Calculated properties

SiO2 (silicon(IV) oxide), (0001)-oriented film, about 7 Å thick / r2SCAN / VBM depth below vacuum 8.79 eV
(0001)-oriented GaAlO3 surface (space group R-3), 17.7 Å film / PBEsol / VBM depth below vacuum 6.65 eV
AsSbSe2Te (space group R3m), 2D sheet, 1 layer / LDA (remark: doubtful) / VBM depth below vacuum 5.50 eV
WSSe (space group R3m), 2D sheet, 2 layers / MS2 (remark: doubtful) / VBM depth below vacuum 5.83 eV
PbO (plumbous oxide) (space group Pmn2_1), 2D sheet, 2 layers / r²SCAN+rVV10 / VBM depth below vacuum 4.87 eV
(100)-oriented LaScAl2O6 surface (space group Imm2), 10.7 Å film / r2SCAN (remark: doubtful: the cells may differ in a second way, such as a distortion that only some of them made, so their differences needn't come from the stated change) / VBM depth below vacuum 5.79 eV
H-LaBO3 (space group P21/m), (010) surface, 10.3 Å film / LDA / VBM depth below vacuum 6.71 eV
Ge2SbInS5 (space group P3m1), 2D sheet, 2 layers / LDA (remark: doubtful) / VBM depth below vacuum 5.38 eV
Hg2ZnTe3 (space group Imm2), (010) surface, 20.0 Å film / HSE06 / VBM depth below vacuum 5.37 eV
(11-20)-oriented CuPt-type InGaP2 surface, 6.0 Å film / PBEsol+D3(BJ) / VBM depth below vacuum 5.33 eV
(11-20)-oriented InAlN2 surface (space group P3m1), 9.9 Å film / PBE+D3 / VBM depth below vacuum 5.15 eV
WSeTe (space group P6_3mc), 2D sheet, 3 layers / HSE06@PBE (remark: doubtful: the step to a band edge, which was taken from another method's bands, may not hold here) / VBM depth below vacuum 3.63 eV
(11-20)-oriented NaLaOSe surface (space group R3m), 10.0 Å film / HSE06@PBE / VBM depth below vacuum 4.80 eV
(110)-oriented Si2CGe surface (space group I-42d), 3.5 Å film / PBEsol / VBM depth below vacuum 4.98 eV
(10-10)-oriented hexagonal cadmium monosulfide surface, 7.2 Å film / PBE / VBM depth below vacuum 5.91 eV [measured: CdS (P63mc): ionisation energy = 7.21 eV]
(001)-oriented B1 aluminium nitride surface, 12.2 Å film / PBEsol / VBM depth below vacuum 4.82 eV [measured: AlN (P63mc): ionisation energy = 9.5 eV (air-exposed epitaxial film, unchanged after sputter and anneal, synchrotron ARUPS)]
(001)-oriented scandium orthoaluminate perovskite surface (space group Pnma), 5.0 Å film / LDA / VBM depth below vacuum 6.25 eV
(11-20)-oriented SiGe surface (space group R-3m), 4.0 Å film, hydrogen-capped / PBE / VBM depth below vacuum 5.04 eV
(11-20)-oriented Zn2SSe surface (space group R3m), 7.9 Å film / HSE06@PBE / VBM depth below vacuum 6.63 eV
CuInO2 (copper indium oxide) (space group P3m1), (11-20) surface plane, 3.4 Å film / revPBE / VBM depth below vacuum 4.91 eV
(100)-oriented t-hafnium(IV) oxide surface, 8.9 Å film / PBE / VBM depth below vacuum 5.07 eV
α-germanium(II) selenide (space group Pnma), 2D sheet, 2 layers / PBE0@PBE / VBM depth below vacuum 5.13 eV [measured: GeSe (orthorhombic (GeS-type, Pnma)): ionisation energy = 5.47 eV (photoemission)]
NaI (sodium iodide), (110)-oriented film, about 11 Å thick, with Rb for the outermost Na / PBEsol+D3(BJ) / VBM depth below vacuum 4.17 eV
HfNBr (space group Pmmn), sheet, 2 layers / PBE+D3(BJ) / VBM depth below vacuum 6.10 eV
Bi4SSe5 (space group C2/m), 2D sheet, 2 layers / LDA / VBM depth below vacuum 5.83 eV
Mg2PBr (space group R3m), (11-20) surface, 4.2 Å film / PBE / VBM depth below vacuum 5.32 eV
(010)-oriented HfTiS4 surface (space group Pc), 18.6 Å film / PBE / VBM depth below vacuum 6.01 eV
(101)-oriented BaSrCl4 surface (space group P4/mmm), 4.1 Å film / PBE / VBM depth below vacuum 7.00 eV
(010)-oriented AlGaAs2 surface (space group Cm), 7.9 Å film / PBE+D3(BJ) / VBM depth below vacuum 5.22 eV
ScBiSSeTe, 2D sheet / LDA (remark: doubtful) / VBM depth below vacuum 5.69 eV
CdPSe3 (space group R-3), 2D sheet, 2 layers / HSE06 / VBM depth below vacuum 6.29 eV
Ba2CaB2O6 (space group C2/m), (100) surface, 12.6 Å film / PBE+D3(BJ) / VBM depth below vacuum 4.01 eV